First-principles data

With DFT (PBEsol), we obtain for Fe2Co3Ni3 (space group P4mm, #99) (-2.25% axial strain along [110] at fixed cross-section) a density of electronic states g(E) within roughly 0.2 eV on either side of the Fermi level of 0.812 states/eV per atom, a degree of spin polarisation around EF of -51.59 %, a largest on-site spin moment of 2.634 μ_B and a uniaxial stress (+ tensile, − compressive) of -9.899 GPa.

Calculations on Cd4HgS5 (space group I-4m2) with PBE0 yield a theoretical bandgap of 2.18 eV.

Calculations on InAlN2 (space group P3m1, #156) (P3m1 site ordering, fraction of unlike pairs = 50%) with DFT (PBE) yield a volume per atom of 13.3 A^3/atom.

Calculations on GaAlPSb (space group Pmm2, #25) (strained +6.75% in shear between [010] and [001]) with DFT (PBEsol) yield a strain energy Es of 15.64 meV atom⁻¹ and a τ of 3.049 GPa.

With DFT (r2SCAN), we obtain for In3AlO6 (space group R-3, #148) (R3 site ordering, fraction of unlike pairs = 12%) (remark: doubtful: it includes the strain energy of another functional's geometry) a relative energy taking the R3 atomic ordering with 50% unlike-species pairs as zero of 24.87 meV atom⁻¹.

Calculations on GaAl2B3N6 (space group Cm) (-0.75% uniaxial strain along [010]) with PBE+D3(BJ) (remark: doubtful) yield a mh* (harmonic average over directions) of 0.808 m_0.

Calculations on ZrSiGe2 (space group P3m1, #156) with PET-OMAD-S (machine-learned potential) (remark: without LO-TO splitting) yield a top zone-centre optical mode of 348 cm-1.

Calculations on Cd8S3Te5 (space group P3m1, #156) (uniaxial [0001] strain of -1%) with PET-OMat-S (machine-learned potential) yield a volume per atom of 32.2 A^3/atom.

Calculations on LiCoSc2 (space group Fm-3m) with DFT-LDA (remark: doubtful: differences from other cells or methods may come from unequal k-meshes, smearings or other settings) yield a min. optical phonon freq. at Γ (imag. as negative) of 165.2 cm-1.

With DFT (PBEsol), we obtain for Mn3AuZn2 (space group Cmmm, #65) (uniaxial [001] strain of -0.8%) a unit cell dimension a of 3.861 Å, a b-axis lattice constant of 11.63 Å, a cell length c of 3.700 Å, a density ρ of 9.849 g cm⁻³, a mean nearest-neighbour distance of 2.647 Å and a shortest Au–X distance (X in the first shell) of 2.674 Å.

With PET-OMAD-S (machine-learned potential), we obtain for In2BP2As (space group Imm2) an arithmetic mean of the Voigt and Reuss shear moduli of 42.03 GPa, a polycrystalline Young's modulus (Hill) of 106.8 GPa, a Hill-averaged Poisson ratio of 0.271, a HV (empirical estimate) of 6.346 GPa, a longitudinal wave velocity of the polycrystalline aggregate of 5.159 km s⁻¹ and a transverse wave speed cT in a polycrystalline solid of 2.890 km s⁻¹.

Calculations on PbSiGe2 (space group P3m1, #156) with DFT (PBEsol) yield a density of electronic states g(E) within roughly 0.4 eV on either side of the Fermi level of 0.180 states/eV per atom.

With PBE+D3(BJ), we obtain for SnMoS3Se (space group P3m1, #156) a volume per atom of 20.1 A^3/atom.

Calculations on α-GaPO4 (space group P3121) (+3.6% biaxial strain in the (0001) plane) with HSE06@PBE yield a theoretical bandgap of 6.66 eV. In experiments on unstrained GaPO4 (P3121), the band gap is 7.1 eV.

With DFT (r2SCAN), we obtain for Hf5NbCN5 (space group P3m1) (at 4 GPa) a density of electronic states g(E) within roughly 0.4 eV on either side of the Fermi level of 0.286 states/eV per atom.

With DFT-LDA, we obtain for ZrPdSe4 (space group P2/m) a density of electronic states g(E) within roughly 0.2 eV on either side of the Fermi level of 0.317 states/eV per atom.

Calculations on Co2RuAl (space group Fm-3m, #225) with DFT (PBE) yield a volume per atom of 12.5 A^3/atom.

Calculations on carborundum (SiC) (space group P-6m2, #187) with PW91 yield a density of electronic states g(E) within roughly 0.2 eV on either side of the Fermi level of 0.284 states/eV per atom and an average Fermi velocity of 10.77 10⁵ m/s.

Calculations on PdAg2Cu3Sn2 (space group Pm, #6) with revTPSS yield a density of electronic states g(E) within roughly 0.2 eV on either side of the Fermi level of 0.305 states/eV per atom.

Calculations on a 2D slab of Cd3ICl5 with HSE06@PBE (remark: doubtful) yield an ionisation energy of 7.87 eV.

With DFT (r2SCAN), we obtain for Pb2ZrTiO6 (space group Pmm2) (-1% biaxial strain in the (001) plane) (remark: doubtful) a mh* (harmonic average over directions) of 0.547 m_0.

Calculations on tetragonal pentamolybdenum trisilicide (space group I4/mcm, #140) ((001) plane strained biaxially by -0.5%) with DFT (PBE) yield a unit cell dimension a of 9.639 Å, a cell length c of 4.933 Å, a density ρ of 8.174 g cm⁻³, a mean nearest-neighbour distance of 2.513 Å, a shortest Mo–X distance (X in the first shell) of 2.466 Å and a longest center-to-vertex distance in the Mo coordination polyhedron of 3.230 Å. Experiment gives unstrained Mo5Si3 (I4/mcm) a = 9.642, c = 4.909 Å. Experiment gives unstrained Mo5Si3 (tetragonal, I4/mcm) a density of 8.1 g/cm³.

Calculations on SiO2 (space group C2/c) (+0.8% uniaxial strain along [001]) with DFT (PBEsol) yield a longest center-to-vertex distance in the Si coordination polyhedron of 1.621 Å.

With EAM (force field), we obtain for α-zirconium (strained +3.38% in shear between [0001] and [1-100]) a min. optical phonon freq. at Γ (imag. as negative) of 88.32 cm-1.

With DFT (PBE), we obtain for RbZn2BO3H2 (space group R32) a CBM effective mass of 0.68 m_0.

With DFT (PBE), we obtain for TiCoSi (space group P-62m, #189) a volume per atom of 13.0 A^3/atom.

Calculations on AuAgO8Br2 (space group R3m, #160) with DFT-LDA yield a volume per atom of 23.8 A^3/atom.

With GFN1-xTB (tight binding), we obtain for GaAl6NAs6 (space group Cm, #8) an arithmetic mean of the Voigt and Reuss shear moduli of 29.47 GPa, a polycrystalline Young's modulus (Hill) of 76.99 GPa, a Hill-averaged Poisson ratio of 0.306, a longitudinal wave velocity of the polycrystalline aggregate of 5.074 km s⁻¹, a transverse wave speed cT in a polycrystalline solid of 2.683 km s⁻¹ and a θD from the mean sound velocity of 328.2 K.

Calculations on Ga3AlO6 (space group Cm, #8) ((001) plane strained biaxially by +1%) with DFT (PBE) yield a strain energy Es of 1.924 meV atom⁻¹ and an average in-plane stress (tensile positive) of 3.244 GPa.

Calculations on zinc silicon diphosphide (ZnSiP2) (space group P4/mmm, #123) with PBE+SOC (remark: doubtful) yield an average Fermi velocity of 9.941 10⁵ m/s.

With DFT (PBE), we obtain for ZrSi5C2Ge4 (space group Cm) (remark: doubtful) a density of electronic states g(E) within roughly 0.4 eV on either side of the Fermi level of 0.121 states/eV per atom.

With DFT-LDA, we obtain for Ca2ScTaO6 (space group Pmm2, #25) (remark: doubtful) a mh* (harmonic average over directions) of 1.443 m_0.